formula & symmetry & system & method & remark & result & experiment \\
\hline
L10 PtPd & No. 123 & - & PBE & doubtful & D(E) averaged from about 0.4 eV below to about 0.4 eV above EF 1.606 states/eV per atom; relative energy vs. R-3m ordering 8.037 meV atom⁻¹ & - \\
Ge4SSe2Te & No. 6 & - & LDA & doubtful: it includes the strain energy of another functional's geometry & E_f -0.18 eV atom⁻¹ & - \\
SnSi3 & P-4m2 & +2% biaxial strain in the (110) plane, other dimensions held & HSE06 & - & calculated energy gap 0.75 eV & - \\
TaVMoC2 & No. 160 & uniaxial strain ∥ [1-100]: +3% & PBE & - & volume 11.7 A^3/atom & - \\
GaAl2P3 & No. 156 & - & PET-MAD-S 1.6 (machine-learned potential) & - & elastic stiffness constant C44 41.99 GPa & - \\
Y3In2Al3N8 & No. 8 & -2.4% (001) biaxial strain & PBEsol & - & maximum first-shell N–neighbour separation r_max 2.473 Å; perpendicular strain ε⊥ along the (001) normal 2.102 % & - \\
MgGeN2 & No. 156 & - & PW91 & - & K0 121 GPa & - \\
Sr2TiNbO6 & No. 123 & +3% uniaxial deformation along [100], cell otherwise fixed & PBEsol & - & D(E) averaged from about 0.2 eV below to about 0.2 eV above EF 0.204 states/eV per atom; strain energy 11.22 meV atom⁻¹; uniaxial stress σ (positive in tension) 9.492 GPa & - \\
BeSO4 & F-43m & - & PBE & - & volume 15.0 A^3/atom & BeSO4 (I-4): volume = 11.59 Å³/atom (diffraction) \\
HfZr2TaN4 & No. 156 & - & PBE & - & D(E) averaged from about 0.4 eV below to about 0.4 eV above EF 0.325 states/eV per atom & - \\
Pb2ZrTiO6 & Pmm2 & +1.5% biaxial strain in the (010) plane & PBEsol & - & strain energy 3.128 meV atom⁻¹; average in-plane stress (tensile positive) 2.657 GPa & - \\
ordered InAs0.6Sb0.4 & No. 119 & -1.6% (001) biaxial strain & MACE-MPA-0 (machine-learned potential) & - & volume 31.8 A^3/atom & - \\
Hf2TaS5Se & No. 8 & +1.5% (001) biaxial strain & PBE+D3(BJ) & - & maximum first-shell Ta–neighbour separation r_max 2.590 Å; perpendicular strain ε⊥ along the (001) normal -0.550 % & - \\
Pr3AlC & Pm-3m & - & PBE & - & volume 24.8 A^3/atom & - \\
SnC7 & R3 & - & PBE & - & D_calc 5.338 g/cc; mean nearest-neighbour distance 1.628 Å; a-axis length 7.264 Å; length of lattice vector c 4.141 Å; mean C-site bond distance (CN = 4) 1.754 Å & - \\
TiRu3O8 & No. 10 & - & SevenNet-l3i5 (machine-learned potential) & - & K0 234 GPa & - \\
CuAu-I ordered In0.5Ga0.5As & No. 115 & +1.5% biaxial (001) strain at constant perpendicular cell length & PET-MAD-S 1.6 (machine-learned potential) & - & strain energy 4.496 meV atom⁻¹; average in-plane stress (tensile positive) 1.820 GPa & - \\
BaSrTiSnO6 & No. 216 & - & rigid-ion Morse (force field) & - & volume 13.1 A^3/atom & - \\
AuGaTe2 & No. 166 & - & PBE & - & volume 25.0 A^3/atom & - \\
ScInAl2N4 & No. 74 & ordering with Imma symmetry, 62% of pairs unlike & PBEsol & - & E_f -1.01 eV atom⁻¹ & - \\
cubic perovskite RbPbI3 & - & - & PET-OMAD-S (machine-learned potential) & - & speed of sound (longitudinal, polycrystalline) 2.342 km s⁻¹; aggregate shear-wave velocity VS 1.187 km s⁻¹; Debye temperature ΘD from the average sound velocity 108.7 K & - \\
ZrGeSi2O8 & No. 12 & +1.6% (001) biaxial strain & HSE06@PBE & - & calculated Eg^dir 5.037 eV & - \\
AgNiAsCl & No. 160 & - & PBE & - & a-axis length 3.422 Å; length of lattice vector c 22.09 Å; D_calc 6.157 g/cc; mean nearest-neighbour distance 2.456 Å & - \\
AlNbO4 & No. 60 & +2.4% (001) biaxial strain & r²SCAN & - & average electron effective mass 1.12 m_e & - \\